TM gives B-tantalum(V) oxide (uniaxially strained by +1.5% along [100]) a volume of 12.1 Å³/atom. Experiment gives unstrained Ta2O5 (Pmmm) a volume of 12.73 Å³/atom (diffraction).
HSEsol+SOC predicts that cobalt digermanide (P4_2/mnm, No. 136) (+2% (001) biaxial strain) has a volume of 16.1 Å³/atom.
DFT (PBEsol) gives Na4CaBi2 (R-3m, No. 166) a volume of 29.6 Å³/atom.
r2SCAN meta-GGA gives Sc4RuIr (I422) (at 4 GPa) a volume of 19.3 Å³/atom.